{"compound": "SiO2", "space_group": "C2", "system": "+1.5% uniaxial strain along [100], other dimensions held", "method": "EV93", "computed smallest direct gap [eV]": 5.678, "experiment": "unstrained SiO2 (P42/mnm): optical gap = 8.75 eV (single crystal, 290 K, optical absorption threshold)"}
{"compound": "ordered Mg0.25Hg0.75Se", "space_group": "P-43m", "system": "cell parameters taken from MgHg3S4", "method": "Hartree-Fock", "computed smallest direct gap [eV]": 7.039}
{"compound": "TaAg2AsO6", "space_group": "P-1", "system": "cell parameters taken from Ag2VAsO6", "method": "HSE06", "computed smallest direct gap [eV]": 3.303}
{"compound": "AuK2As", "space_group": "Cmcm", "method": "HSE06", "computed smallest direct gap [eV]": 1.586}
{"compound": "wurtzite BeTe", "space_group": "P63mc", "system": "+2.4% biaxial strain in (0001), no Poisson relaxation", "method": "PBEsol", "computed smallest direct gap [eV]": 2.480, "experiment": "unstrained BeTe (F-43m): smallest direct gap = 4.1 eV (298 K)"}
{"compound": "SnTiSc2O7", "space_group": "Cm", "method": "r2SCAN", "computed smallest direct gap [eV]": 4.793}
{"compound": "HfK2F4BrCl", "space_group": "Cm", "method": "PBEsol", "computed smallest direct gap [eV]": 5.265}
{"compound": "AlBN2", "space_group": "Pc", "system": "+1.5% strain along [001], no Poisson relaxation", "method": "HSE06", "computed smallest direct gap [eV]": 4.382}
{"compound": "tetragonal TiBaO3", "space_group": "P4mm", "system": "under biaxial strain of -2.4% in the (110) plane", "method": "HISS+SOC", "computed smallest direct gap [eV]": 4.145, "experiment": "unstrained TiBaO3 (tetragonal, P4mm): smallest direct gap = 3.13 eV (single crystal, 298 K, from k^2 extrapolation, optical absorption edge)"}
{"compound": "MgO", "space_group": "P42/mnm", "system": "under uniaxial strain of -1.5% in the [110] direction", "method": "GLLB-SC", "computed smallest direct gap [eV]": 7.112, "experiment": "unstrained MgO (Fm-3m): band gap = 7.8 eV"}
{"compound": "AlGaB2N4", "space_group": "Pm", "method": "PBEsol", "computed smallest direct gap [eV]": 3.963}
{"compound": "SiPtO4", "space_group": "Cmmm", "method": "HSE06", "computed smallest direct gap [eV]": 1.768}
{"compound": "PdK2O2", "space_group": "Immm", "method": "GLLB-SC", "computed smallest direct gap [eV]": 2.853}
{"compound": "Sc4Se3SCl4", "space_group": "Fmm2", "system": "under biaxial strain of +1% in the (001) plane", "method": "TASK", "computed smallest direct gap [eV]": 2.647}
{"compound": "BiO2", "space_group": "C2/c", "method": "r2SCAN+D4", "computed smallest direct gap [eV]": 1.743, "experiment": "optical gap = 2.0 eV (at an unstated temperature)"}
{"compound": "CaSrNBr", "space_group": "R3m", "method": "RS-DDH", "computed smallest direct gap [eV]": 3.598}
{"compound": "ZnHg2Be3Se6", "space_group": "P3m1", "system": "cell parameters taken from Be3Hg2ZnS6", "method": "LC-ωPBE", "computed smallest direct gap [eV]": 5.791}
{"compound": "Zn3Mg3Se5Te", "space_group": "P3m1", "method": "HSE06", "computed smallest direct gap [eV]": 1.731}
{"compound": "KRbO", "space_group": "F-43m", "method": "HSE06", "computed smallest direct gap [eV]": 3.412, "median energy of the optical transitions [eV]": 9.281}
{"compound": "ordered Sn0.1Ge0.3Si0.6", "space_group": "I-4m2", "method": "LAK", "computed smallest direct gap [eV]": 0.827}
{"compound": "NbAg3SeTe3", "space_group": "R3m", "method": "r2SCAN0", "computed smallest direct gap [eV]": 1.478}
{"compound": "BeMg3Se4", "space_group": "I-42m", "method": "r2SCAN", "computed smallest direct gap [eV]": 3.454}
{"compound": "NbLaBa2O6", "space_group": "I4/m", "system": "under uniaxial strain of -1.6% in the [100] direction", "method": "r2SCAN+rVV10", "computed smallest direct gap [eV]": 3.734}
{"compound": "MgS", "space_group": "P42/mnm", "system": "under biaxial strain of -1% in the (110) plane", "method": "DSH", "computed smallest direct gap [eV]": 5.547}
{"compound": "In4GaAl3P8", "space_group": "I-4m2", "method": "LDA", "computed smallest direct gap [eV]": 1.147}
{"compound": "GeSi2", "space_group": "P2/m", "method": "LDA", "computed smallest direct gap [eV]": 0.517}
{"compound": "Tl2CsI3", "space_group": "P-3m1", "system": "cell parameters taken from CsK2I3", "method": "PBEsol0", "computed smallest direct gap [eV]": 3.907}
{"compound": "C5P4", "space_group": "R3c", "method": "rVV10", "computed smallest direct gap [eV]": 2.429}
{"compound": "wurtzite CdS", "system": "under uniaxial strain of +1% in the [1-100] direction", "method": "HSE06", "computed smallest direct gap [eV]": 1.963, "experiment": "unstrained CdS (P63mc): band gap = 2.58 eV (at 1.3 K)"}
{"compound": "Al2Ga3P2Sb3", "space_group": "R3m", "method": "PBEsol", "remark": "doubtful: the gap is so narrow that the bands may be crossed or inverted", "computed smallest direct gap [eV]": 0.118}
{"compound": "SnCdLi2Br6", "space_group": "R3", "method": "HISS", "computed smallest direct gap [eV]": 3.822}
{"compound": "ScSi2TaO8", "space_group": "I-4", "method": "HSE06", "computed smallest direct gap [eV]": 5.307}